Computed values

Formula & Space group & System & Method & Remark & Result & experiment \\
\hline
ilmenite cadmium titanate & - & - & MACE-MPA-0 (machine-learned potential) & - & atomic volume 12.2 Å³/atom & volume = 11.85 Å³/atom (diffraction) \\
CaO$_{6}$PbTiZr & F$\bar{4}$3m, no. 216 & - & PW91 & - & electron effective mass m* 0.67 m_e & - \\
Hg$_{3}$Mg$_{3}$SSe$_{5}$ & Cm, no. 8 & +1% biaxial strain in the (001) plane & DFT (PBE) & - & atomic volume 28.5 Å³/atom & - \\
Ga3P2As & P3m1 & at 4 GPa & DFT (PBEsol) & - & total (electronic + ionic) dielectric constant 12.9 & - \\
selenium (Se) & P3$_{1}$21, no. 152 & +1% uniaxial strain along [0001] & HSE06@PBE & - & calculated direct gap E$_{g}$,dir 0.969 eV & unstrained Se (P3221): smallest direct gap = 1.95 eV (at an unstated temperature) \\
hcp Cu & P63/mmc & +3% uniaxial strain along [11-20] & DFT (LDA) & - & atomic volume 11.1 Å³/atom & unstrained Cu (Fm-3m): volume = 11.49 Å³/atom (180 K, diffraction) \\
1T-titanium diselenide & - & - & DFT (LDA) & without LO-TO splitting & ω$_{max}$(Γ) 311 cm-1 & - \\
O$_{5}$SnW & Pmn2$_{1}$, no. 31 & - & DFT (PBE) & - & longest center-to-vertex distance in the W coordination polyhedron 2.107 Å & - \\
N$_{6}$Sc$_{5}$Y & P$\bar{3}$m1, no. 164 & -2.4% biaxial strain in the (0001) plane & DFT (PBEsol) & - & calculated E$_{gap}$ 0.00 eV & - \\
Co$_{2}$CrFe$_{3}$O$_{8}$ & R$\bar{3}$m, no. 166 & - & DFT (PBE) & - & mean density of states in a window of roughly ±0.4 eV centred on E$_{F}$ 0.731 states/eV per atom; spin polarization near the Fermi level -7.14 %; largest local magnetic moment (spin contribution) 3.492 μ_B & - \\
InAl4P3As2 & R3m & +1.6% biaxial strain in the (0001) plane & DFT (PBE) & - & cell length a 4.084 Å; lattice parameter c 48.85 Å; ρ 3.287 g/cm^3; mean distance to the closest neighbouring atom 2.427 Å; minimum first-shell coordination distance d$_{min}$ of As 2.480 Å; longest center-to-vertex distance in the As coordination polyhedron 2.665 Å & - \\
IrCo3 & Cmmm & - & RPBE & - & enthalpy of formation 0.03 eV per atom & - \\
2H-AgGaO2 & P63/mmc & - & PW91 & - & calculated E$_{gap}$ 0.60 eV & AgGaO2 (β, cristobalite type): band gap = 2.18 eV \\
tetragonal bilayer strontium ruthenate & - & - & SevenNet-0 (machine-learned potential) & - & enthalpy of formation -1.97 eV per atom & - \\
niobium nitride (NbN) & Fm$\bar{3}$m, no. 225 & - & PBE+rVV10L & doubtful & ⟨v$_{F}$⟩ 8.227 10⁵ m/s & - \\
wurtzite GeSi & - & - & DFT (PBEsol) & - & B$_{0}$ 82 GPa & - \\
GaIn$_{5}$Se$_{6}$ & - & isolated sheet, +2% biaxial strain in its plane & DFT (PBEsol) & - & valence band maximum below the vacuum level 5.84 eV & - \\
CoIrRu & P3m1, no. 156 & +1% uniaxial strain along [11-20] & AM05 & - & mean density of states in a window of roughly ±0.4 eV centred on E$_{F}$ 1.221 states/eV per atom; largest local magnetic moment (spin contribution) 1.330 μ_B & - \\
HfSi$_{4}$Ti$_{3}$ & P2$_{1}$/m, no. 11 & - & DFT (PBE) & - & minimum first-shell coordination distance d$_{min}$ of Si 2.385 Å; longest center-to-vertex distance in the Si coordination polyhedron 2.858 Å & - \\
InAlSb2 & R3m & at 1 GPa & PET-MAD-S 1.6+D3(BJ) (machine-learned potential) & - & atomic volume 31.0 Å³/atom & - \\
CaO$_{6}$Sn$_{2}$Sr & P4/mmm, no. 123 & at 3 GPa & DFT (PBE) & - & electron effective mass m* 0.20 m_e & - \\
Sr2MnReO6 & Fm-3m & - & PBE+U & - & enthalpy of formation -2.63 eV per atom & - \\
As$_{2}$PbSn & R3m, no. 160 & - & PBE+D3(BJ) & - & cell length a 4.175 Å; lattice parameter c 26.80 Å; ρ 5.857 g/cm^3; mean distance to the closest neighbouring atom 2.668 Å & - \\
GaInPSb & Pmm2, no. 25 & -1.2% biaxial strain in the (100) plane & SevenNet-0 (machine-learned potential) & - & E(ε) − E(0) 1.870 meV atom⁻¹; average of the two in-plane principal stresses (tension taken as positive) -0.902 GPa & - \\